DFT results

## MnAl12 (001) surface [Im-3], 3.7 Å film
WC results
remark: doubtful: it includes the strain energy of another functional's geometry
surface energy: 1.28 J/m²

## CuAu-I InAlAs2, neutral point defect As_Al, under +2% of biaxial strain in the (001) plane, 32-atom cell, from the pure elements
PBE results
formation energy: 1.95 eV

## Zn3CdCl8 [R-3m], neutral Cl vacancy (next to 1 Cd and 2 Zn), 24-atom cell, from the pure elements
PBEsol+D3(BJ) results
remark: doubtful: it includes the strain energy of another functional's geometry
formation energy: 3.61 eV

## delta-MoN [P63mc], In substituting for Mo (site 1 of 2), 1 in 16
PBE results
remark: doubtful: it includes the strain energy of another functional's geometry
substitution energy: 3.86 eV

## Hf2VS6 [C2/m]
PBE+D3(BJ) results
density of states within about 0.2 eV of the Fermi level: 0.477 states/eV per atom
spin polarisation near the Fermi level: 94.12 %
largest spin moment on one atom: 0.981 μB

## NaCl-type SrTe (110) surface, 14.0 Å film
HSE06@PBE results
electron affinity: 2.33 eV
lab value: SrTe (Fm-3m): electron affinity = 2.4 eV (temperature dependence of conductivity and thermionic emission)

## K2Au3 (100) surface [Immm], 4.8 Å film
PBEsol results
remark: doubtful
density of states within about 0.2 eV of the Fermi level: 0.398 states/eV per atom

## RuGe2 (111) surface [Fm-3m], 16.9 Å film
PBEsol results
surface energy: 0.83 J/m²

## Zn3CdS2Se2 [Pm]
PBEsol results
remark: doubtful: it includes the strain energy of another functional's geometry
formation energy: -0.66 eV per atom

## Be3Mn [Pm-3m], (111) surface, 9.3 Å film
MACE-MPA-0 (machine-learned potential) results
surface energy: 2.24 J/m²

## ZrTiO4 (100) surface [Pmn21], 3.9 Å film
HSE06 results
electron affinity: 2.75 eV

## SrCaTi2O6 (100) surface [I-42m], 5.5 Å film
PBE results
surface energy: 0.73 J/m²